- Ca<sub>5</sub>TeSe<sub>3</sub>S (R3m, No. 160): HSE06+D3 cell volume per atom 25.3 Å^3/atom
- CuTi<sub>5</sub>TaO<sub>13</sub> (Cm, No. 8): HSE06 cell volume per atom 13.2 Å^3/atom
- Y3Bi13O24 (R3): r2SCAN cell volume per atom 17.3 Å^3/atom
- Rh<sub>5</sub>Bi<sub>8</sub> (P-1, No. 2): r2SCAN+rVV10 cell volume per atom 23.8 Å^3/atom
- Ti2FeZn2 (I4/mmm): r2SCAN cell volume per atom 14.5 Å^3/atom
- CaInB<sub>3</sub>O<sub>7</sub> (Cmme, No. 67): HSE06 cell volume per atom 9.4 Å^3/atom
- Al<sub>2</sub>GeS<sub>4</sub> (P31m, No. 157): HSE06+D3 cell volume per atom 20.8 Å^3/atom
- Ti<sub>5</sub>Pd<sub>25</sub>Te<sub>8</sub> (I4/m, No. 87): PBEsol cell volume per atom 19.4 Å^3/atom
- NaSn<sub>30</sub>MoSe<sub>32</sub> (Cm, No. 8): r2SCAN+rVV10 cell volume per atom 26.8 Å^3/atom
- HfSn<sub>2</sub>O<sub>6</sub> (Pmma, No. 51): HSE06 cell volume per atom 12.2 Å^3/atom
- Ra<sub>24</sub>Si<sub>8</sub>O<sub>39</sub>(O<sub>2</sub>) (I4/m, No. 87), NM calculation: r2SCAN cell volume per atom 18.0 Å^3/atom
- TaSi<sub>2</sub> (Cmcm, No. 63): r2SCAN cell volume per atom 14.9 Å^3/atom; vs expt.: TaSi2 (P6422): volume 14.47 Å³/atom (diffraction)
- Cu4Al (P213): r2SCAN cell volume per atom 12.2 Å^3/atom
- K<sub>6</sub>Si<sub>2</sub>H<sub>5</sub>S<sub>4</sub>F (P2<sub>1</sub>, No. 4): HSEsol cell volume per atom 21.9 Å^3/atom
- Ti<sub>3</sub>Sn<sub>2</sub>N<sub>2</sub> (R-3m, No. 166): PBEsol cell volume per atom 14.2 Å^3/atom
- Ga<sub>7</sub>AlAs<sub>8</sub> (F-43m, No. 216): r2SCAN+rVV10 cell volume per atom 22.5 Å^3/atom
- RbIn<sub>4</sub>As<sub>3</sub>Te<sub>2</sub> (P-4m2, No. 115): r2SCAN cell volume per atom 32.3 Å^3/atom
- (CH<sub>4</sub>)<sub>2</sub>(S<sub>6</sub>) (P-3, No. 147): r2SCAN+rVV10 cell volume per atom 14.6 Å^3/atom
- tetragonal CuFe4LiO8 (P43212, No. 96): r2SCAN+U cell volume per atom 10.2 Å^3/atom
- AuSi<sub>7</sub>(P<sub>2</sub>O<sub>7</sub>)<sub>8</sub> (P-1, No. 2): r2SCAN cell volume per atom 11.7 Å^3/atom
- LaBi7Sc7SbO24 (R3): r2SCAN cell volume per atom 13.9 Å^3/atom
- Cu<sub>29</sub>Be<sub>3</sub>Ge<sub>4</sub> (C2/m, No. 12): r2SCAN cell volume per atom 11.5 Å^3/atom
- Ag<sub>2</sub>InBSe<sub>4</sub> (I-4, No. 82): r2SCAN cell volume per atom 23.5 Å^3/atom
- BiZn<sub>2</sub>Ta<sub>3</sub>O<sub>12</sub> (P-42<sub>1</sub>m, No. 113): r2SCAN cell volume per atom 11.8 Å^3/atom